Computed values

HSE03+SOC run on (001)-oriented CsAuTe surface (space group No. 51), 7.3-Å-thick slab (remark: doubtful: it includes the strain energy of another functional's geometry) finished: specific surface energy = 0.1 J/m2
DFT-LDA run on (110)-oriented La₄Ag₃Cu surface (space group No. 123), 13.1-Å-thick slab (remark: doubtful) finished: density of states within about 0.2 eV of the Fermi energy = 1.111 states/eV per atom
r2SCAN meta-GGA run on Ba₅CaSi₁₂ (space group No. 160), intermediate defect pair (remark: doubtful: the result may have an error that comes from the set-up or the analysis) finished: pair association energy (negative favors association) = -0.025 eV
r2SCAN meta-GGA run on Nb₅Ni₄P₄ (space group No. 2) finished: density of states within about 0.4 eV of the Fermi energy = 0.458 states/eV per atom
HSE06 hybrid DFT run on LiFePO₄ (space group No. 63), neutral Vac_O defect (3-fold site), 28-atom host supercell, chemical potentials taken from the elemental phases (remark: doubtful: it includes the strain energy of another functional's geometry) finished: defect formation enthalpy ΔHf = 4.8 eV
M08-SO run on RbMgBiCl₆ (space group No. 149) finished: calculated max. energy gap near EF = 7.262 eV, calculated highest occupied to lowest unoccupied eigenvalue gap = 7.262 eV
SevenNet-l3i5 (machine-learned potential) run on AgGaO₂ (space group No. 122) finished: compression modulus = 104 GPa; vs lab value: AgGaO2 (delafossite, R-3m): bulk modulus 172 GPa (powder, high-pressure X-ray diffraction)
DFT (PBEsol) run on ZnTiF6 (space group R-3), Mg substituting for Zn, 1 in 4 finished: calculated max. energy gap near EF = 4.380 eV, calculated highest occupied to lowest unoccupied eigenvalue gap = 4.380 eV
r2SCAN+rVV10 run on (100)-oriented MgTiO₃ surface (space group No. 2), 15.1-Å-thick slab finished: E_vac − E_VBM = 5.8 eV
vdW-DF3-opt2 run on HfZrAu₂ (space group No. 99) finished: density of states within about 0.4 eV of the Fermi energy = 0.515 states/eV per atom
DFT (PBEsol) run on SrFeOsO₆ (space group No. 149) (remark: doubtful) finished: formation energy from the elements = -1.7 eV atom⁻¹
DFT-LDA run on (100)-oriented TaNb₂Si₂ surface (space group No. 127), 13.4-Å-thick slab finished: work function Φ = 4.5 eV